Calculated properties

## Cd5TeSe4 (P3m1), start: r²SCAN
GW (G0W0 from r2SCAN) results
calculated VBM–CBM gap: 1.04 eV
experiment: CdSe0.8Te0.2 (alloy, P63mc): band gap 1.56 eV (film, optical absorption)

## Ag3SnTe4 (I-42m), (103) surface
r2SCAN+rVV10 results
specific surface energy: 0.44 J/m^2

## Td-NbIrTe4
r2SCAN+rVV10 results
bulk modulus K: 40 GPa

## GdAu2In (Fm-3m)
r2SCAN results
remark: the magnetic order is undecided
magnetic moment: 0.00 Bohr magnetons per atom

## Ti15SbS32 (R-3m)
r2SCAN results
heat of formation: -1.40 eV per atom

## AlAsO3 (R-3), (0001)-oriented surface
r2SCAN+rVV10 results
electron affinity (semilocal DFT): 1.82 eV
semilocal ionisation potential IP = E_vac − EV: 6.05 eV

## Hg2ZnTe3 (Cc), C in an interstitial position (C(i))
r2SCAN+rVV10 results
partial atomic volume of a single added C atom: -0.4 Å³
Δμ_tot of the cell upon incorporation of a single C atom: 0.00 Bohr magnetons

## CuIn2AsTe2 (I-4m2)
a search for surface states (r2SCAN+rVV10) results
remark: a narrow gap among heavy atoms, without spin-orbit coupling
calculated energy depth to which empty surface states extend into the bandgap: 0.00 eV
calculated energy by which filled surface states extend into the bandgap: 0.00 eV
calculated energy range of the band gap covered by surface states: 0.00 eV

## FeGa4Al (I4/mcm), double counting: fixed, kelvin: 600
r2SCAN+DMFT at 600 K with a fixed double counting, paramagnetic results
DMFT spectral gap in the paramagnetic state: 0.0 eV
DMFT mass renormalization: 1.50
maximum persistent local magnetic moment along one axis in the paramagnetic state (DMFT): 0.58 Bohr magnetons

## stannite-type Cu2CdSnTe4, H in an interstitial position (H(i))
r2SCAN+rVV10, against HSE06's band edges results
deepest defect level measured from the nearest band edge: 0.11 eV
donor level below the CBM: 0.11 eV
acceptor CTL w.r.t. VBM: 0.59 eV
H⁺ interstitial formation energy at the valence band edge: 1.37 eV

## CuBe2GaS4 (I-42m), Ga-site Zn (Zn(Ga))
r2SCAN, against HSE06's band edges results
acceptor CTL w.r.t. VBM: 0.49 eV
deepest defect level measured from the nearest band edge: 0.49 eV

## ν-DyBO3, Be in an interstitial position (Be(i))
r2SCAN, against HSE06's band edges results
remark: 4f levels left out
donor level below the CBM: 2.37 eV
acceptor CTL w.r.t. VBM: 5.76 eV
deepest defect level measured from the nearest band edge: 2.37 eV